crystal; space group; system; method; formation energy [eV per atom]; measured
tetragonal RaAc2S4; I-42d; -; DFT-r2SCAN; -2.5; -
monoclinic Ca2Zr3O8; Pm; -; DFT-r2SCAN; -3.6; -
rhombohedral NaLiWO4; R-3; -; DFT-HSE06; -2.2; -
Ba2CeZrO6; C2/m; -; DFT-r2SCAN; -3.5; -
trigonal NaCa2Co3O9; P-3c1; -; DFT-r2SCAN; -1.6; -
As4S; Cmcm; -; DFT-r2SCAN; 0.0; -
rhombohedral UO2F2; R-3m; -; r²SCAN+rVV10; -3.5; formation enthalpy -1650 kJ/mol (trigonal, 298 K)
tetragonal Rb4Tl4BaO5; I4/m; -; r²SCAN+rVV10; -1.2; -
VReNi3Si; R3m; -; DFT-r2SCAN; -0.4; -
monoclinic Na2Sr(OH)2S·6H2O; Pm; -; r²SCAN+rVV10; -1.3; -
triclinic PaCl4F; P-1; -; r²SCAN+rVV10; -2.5; -
orthorhombic PdAuPb; Pnma; -; DFT-r2SCAN; -0.2; -
tetragonal TiCu2; I4/mmm; -; DFT-r2SCAN; -0.1; -
triclinic Cs3LiVS5; P-1; -; DFT-r2SCAN; -1.3; -
Li2FeO4; I-42d; -; r²SCAN+U; -1.4; -
tetragonal CsNaI2; P4/nmm; -; DFT-HSE06; -1.5; -
triclinic MnFe2SiO6; P-1; -; DFT-PBE; -1.7; -
cubic AgTe3; Im-3m; -; r²SCAN+rVV10; 0.0; -
libethenite (Cu2(PO4)(OH)); -; -; DFT-r2SCAN; -1.5; formation enthalpy -1384 kJ/mol (powder, 298.15 K, acid-solution calorimetry in 5 N HCl)
orthorhombic Cs2TiN2; Ibam; -; DFT-PBE; -0.6; -
orthorhombic FeCo2B; Pmc21; -; DFT-PBE; -0.2; -
orthorhombic TaNbN2; Pmm2; nonmagnetic calculation; DFT-r2SCAN; -1.3; -
tetragonal PaPS; P4/nmm; -; r²SCAN+rVV10; -1.5; -
orthorhombic CsKIBr; Pmmn; -; DFT-PBE; -1.6; -